* ordered Sn₀.₂₅Ge₀.₇₅ in R3m, #160, +1.5% biaxial strain in the (0001) plane: revTPSS volume 25.0 Å³ per atom
* ordered TiP₀.₂₅Sb₀.₇₅ in Cmmm, #65: PBEsol energy of formation -0.62 eV per atom
* OsBi2 in Pnnm: LAK volume 25.6 Å³ per atom
* Cd₄SSeTe₂ in P4̄2m, #111, +2.25% shear strain between [001] and [100]: HSE06 calculated smallest direct gap 1.310 eV, energy relative to the unstrained cell 1.053 meV/atom, shear stress 0.483 GPa
* BaCdSnO₄ in Pmc2₁, #26: PBEsol bulk modulus 82 GPa
* RbTaSCl4 in C2, -2% biaxial strain in the (010) plane: r²SCAN (remark: without LO-TO splitting) top optical phonon 502 cm⁻¹
* MoCu₂Al in P6₃/mmc, #194: PBEsol energy of formation 0.18 eV per atom
* chalcopyrite lithium thioindate: GW (G0W0 from r2SCAN) calculated smallest direct gap 3.775 eV [lab value: LiInS2 (orthorhombic, Pna21): band gap 3.57 eV]
* stannite-type Cu₂HgSnTe₄, +0.75% biaxial strain in the (001) plane: PBEsol (remark: without LO-TO splitting) top optical phonon 183 cm⁻¹
* W4AlGe in I422, on the lattice of Ta4AlGe: PET-OMAD-S (machine-learned potential) (remark: without LO-TO splitting) top optical phonon 415 cm⁻¹
* zircon-type LuVO4 in I41/amd, at 6 GPa: optB88-vdW volume 12.4 Å³ per atom [lab value: LuVO4 (I41/amd) at ambient pressure: volume 12.80 Å³/atom (298 K, diffraction)]
* ScGeSb in P4/nmm, #129: r2SCAN+rVV10 density of states within about 0.2 eV of the Fermi level 0.587 states/eV per atom